First-principles data

KBr in Fm3̄m, lattice parameters set to KI values by SevenNet-0 (machine-learned potential) -> bulk modulus 4 GPa [expt.: unstrained KBr (Fm-3m): bulk modulus 15.5 GPa (298 K, adiabatic)]
AlSc₂N₃ in Cm by PBEsol -> mean electron effective mass 0.57 electron masses
BiPtHo in P4₂/mmc by SevenNet-0 (machine-learned potential) -> formation energy -0.8 eV per atom
SnNbTe₄ in P3m1, lattice parameters set to VSnTe₄ values by PBE+D3(BJ) -> mean distance to the nearest neighbour 2.864 Å, mean distance from the Nb site to its 6 nearest neighbours 2.828 Å
TiPbS₃ in Pm3̄m by PW91 -> density of states within about 0.2 eV of the Fermi level 0.303 states/eV per atom
K3SbTe4 in I-43m by PBEsol (remark: doubtful: the gap is so narrow that the bands may be inverted) -> hole mass (harmonic mean over directions) 0.817 m_e
ZrTiNb4N6 in C2 by SCAN -> density of states within about 0.4 eV of the Fermi level 0.355 states/eV per atom
Nb₂MgO₆ in P2₁/c by SevenNet-0+D3(BJ) (machine-learned potential) (remark: without LO-TO splitting) -> highest zone-center phonon frequency 848 cm⁻¹ [expt.: Nb2MgO6 (Pbcn): highest zone-centre phonon 906.8 cm⁻¹ (powder, doped, Raman)]